| Crystal | Space group | Case | Theory | Result | measured |
|---|---|---|---|---|---|
| CdAl2SeTe3 | No. 1 | - | GGA-PBEsol | hole effective mass (harmonic mean over directions) 0.322 m0; G_VRH 17.53 GPa; Hill Young's modulus E_H 44.31 GPa; Poisson's ratio (Hill) 0.264; longitudinal wave speed c_L in a polycrystal 3.321 km s⁻¹ | - |
| BeZn2SeTeS | No. 8 | - | PET-OMat-S (machine-learned potential) | cell volume per atom 22.1 Å3/atom | - |
| MgZnSSe | No. 160 | biaxial ε_∥ = +1.5%, (10-10) plane | HSE | calculated minimum direct band gap 2.580 eV | - |
| bcc tantalum | - | - | PET-OMAD-S (machine-learned potential) | cell volume per atom 17.7 Å3/atom | volume 18.01 Å³/atom (diffraction) |